Task: estimate the r2SCAN+D4 result for WOCl3 (Imm2).
Answer: theoretical bandgap energy 0.8 eV

Q: What does HSE give for ZnP5S3 (P-1)?
A: The theoretical bandgap energy is 1.5 eV.

Q: What does r2SCAN+rVV10 give for BaSi5 (Imma)?
A: The theoretical bandgap energy is 0.0 eV.

Q: What does HSE give for K2PdIF3 (Amm2)?
A: The theoretical bandgap energy is 1.6 eV.

Task: estimate the r²SCAN result for RbSbO2 (C2/c).
Answer: theoretical bandgap energy 2.6 eV

Q: What does HSE give for YBiBr6 (R3)?
A: The theoretical bandgap energy is 4.5 eV.

Q: What does r²SCAN give for PbTa2Se4 (Imm2)?
A: The theoretical bandgap energy is 0.0 eV.

Task: estimate the DD-r2SCANH with spin-orbit coupling result for SrCdZnP2 (P21/m).
Answer: theoretical bandgap energy 1.5 eV

Q: What does r²SCAN give for LiIO3 (P63)?
A: The theoretical bandgap energy is 4.3 eV.
Measurements on LiIO3 (P63) find a band gap of 4.43 eV (experimental indirect gap at room temperature).

Q: What does DD-r2SCANH with spin-orbit coupling give for Na2Ca5I12 (P-1)?
A: The theoretical bandgap energy is 5.8 eV.

Q: What does r²SCAN give for ZnTiWO6 (R3)?
A: The theoretical bandgap energy is 3.1 eV.

Q: What does HSE give for Na2VO2N (Cmc21)?
A: The theoretical bandgap energy is 3.6 eV.

Q: What does r2SCAN+rVV10 give for CeMg2Si2-type BaPd2As2?
A: The theoretical bandgap energy is 0.0 eV.
In experiments on BaPd2As2 (P4/mmm), the band gap is 0 eV (a metal, no gap).

Task: estimate the HSE06 with spin-orbit coupling result for scandium oxyiodide (R-3m).
Answer: theoretical bandgap energy 1.8 eV

Task: estimate the HSE result for CaZn(SeCN)4 (P1).
Answer: theoretical bandgap energy 4.1 eV

Q: What does HSE give for ZrCuSiAs-type LaMnAsO?
A: The theoretical bandgap energy is 1.7 eV.
When it is measured, the band gap is 1.1 eV (ZrCuSiAs type, approximate value).